(100)-oriented SiO$_2$ surface (space group P2$_1$), 4.4-Å-thick slab
functional: DFT (PBEsol)
conduction band minimum below the vacuum level: 2.9 eV
measured: SiO2 (amorphous): electron affinity = 0.9 eV (298 K)

WO3 (space group Pm-3m), neutral H interstitial, 32-atom cell, W-rich
functional: TPSS
remark: doubtful: it includes the strain energy of another functional's geometry
energy of formation: 2.5 eV

PdCu$_2$Rh$_3$ (space group P$\bar{6}$2m)
functional: DFT-LDA
remark: doubtful: it includes the strain energy of another functional's geometry
energy of mixing ΔE$_{mix}$ (reference states: RhCu and RhPd, both in space group P$\bar{6}$m2): 0.778 meV/atom

rock-salt ScS (space group Fm-3m), Br substituting for S, 1 in 16
functional: r2SCAN meta-GGA
lattice parameter a: 5.245 Å
⟨d$_{NN}$⟩ (dopant site, 6-fold coordination): 2.835 Å
per-atom volume change ΔV/V$_0$: 1.546 %

SnSSe (space group P3m1)
functional: PBE+D3(BJ)
calculated largest energy gap near the Fermi level: 0.512 eV
calculated occupied-unoccupied gap: 0.512 eV
measured: SnSSe (alloy, P-3m1): band gap = 1.59 eV (nanostructure, diffuse reflectance)

Nb$_2$CN (space group R$\bar{3}$m), Sb$_{\mathrm{Nb}}$ defect, site fraction 1/14
functional: DFT-LDA
substitution energy: 5.8 eV

ThCr2Si2-type Pd$_2$BaAs$_2$, Pt$_{\mathrm{Pd}}$ defect, site fraction 1/10
functional: DFT (PBEsol)
lattice parameter a: 4.453 Å
c-axis length: 10.41 Å
⟨d$_{NN}$⟩ (dopant site, 4-fold coordination): 2.529 Å
per-atom volume change ΔV/V$_0$: 0.314 %

(100)-oriented Pd$_2$CaGe$_2$ surface (space group I4/mmm), 6.4-Å-thick slab
functional: r2SCAN meta-GGA
mean NN distance: 2.582 Å
slab thickness d between the centres of the outermost atoms: 4.560 Å
separation of the closest pair of atoms: 2.415 Å

SnHfSe$_4$ (space group P2/m), freestanding sheet, 3 ML
functional: r2SCAN+D3(BJ)
energy of cleavage: 0.3 J m⁻²

GaSb (space group P3m1), Ge$_{\mathrm{Ga}}$ defect, site fraction 1/18
functional: r2SCAN meta-GGA
remark: doubtful
substitution energy: 1.1 eV

(11$\bar{2}$0)-oriented PdTeSe surface (space group P3m1), 5.8-Å-thick slab
functional: PET-OMat-S (machine-learned potential)
surface energy: 0.5 J m⁻²

PtPd3Ge4 (space group Pm), neutral H interstitial, 32-atom cell, from the pure elements
functional: r2SCAN meta-GGA
remark: doubtful: it includes the strain energy of another functional's geometry
energy of formation: 1.0 eV